Computed values

Formula  Symmetry  expt.  Functional  Calculated band gap [eV]
BeZnSi₂P₄  Pc  -  HSE06  2.03
rutile GeO₂  -  band gap = 4.68 eV (rutile, 10 K, optical absorption)  HSE06  3.66
Sr₅CaIr₄O₁₈  P1  -  HSE06  2.16
VP₂O₇  I2₁2₁2₁  -  HSE06  4.28
Ba₂Zn(BO₃)₂  R3̄m  -  HSE06  5.66
hexagonal Ga2S3  P61  Ga2S3 (monoclinic, Cc): band gap = 3.05 eV (single crystal, 300 K, thermoreflectance)  DD-RSH-CAM with spin-orbit coupling  3.51
CaCdIn₄Se₄S₄  F4̄3m  -  HSE06  1.66
CaBi₂S₄  R3̄m  -  DD-RSH-CAM with spin-orbit coupling  1.31